First-principles data

| crystal | symmetry | case | observed | functional | result |
|---|---|---|---|---|---|
| SrCu2SiS4 | I-42m | (100) surface, 15.3 Å film | bulk SrCu2SiS4 (P31): smallest direct gap = 3.4 eV (powder, diffuse reflectance) | N12 | calculated smallest direct gap 1.649 eV |
| SrSeO4 | P21/c | (001) surface, 6.9 Å film | - | DFT-r2SCAN | surface energy 0.41 J/m2 |
| Ti2TaRh3 | P4/mmm, #123 | neutral Ta-on-Rh antisite (next to 4 Rh, 4 Ta and 4 Ti), 24-atom supercell, elemental reference states | - | DFT-r2SCAN | formation energy 1.92 eV |
| CuI | P-3m1, #164 | two-dimensional crystal, thickness of 3 layers | - | v2-sregTM | electron effective mass 0.29 m_e |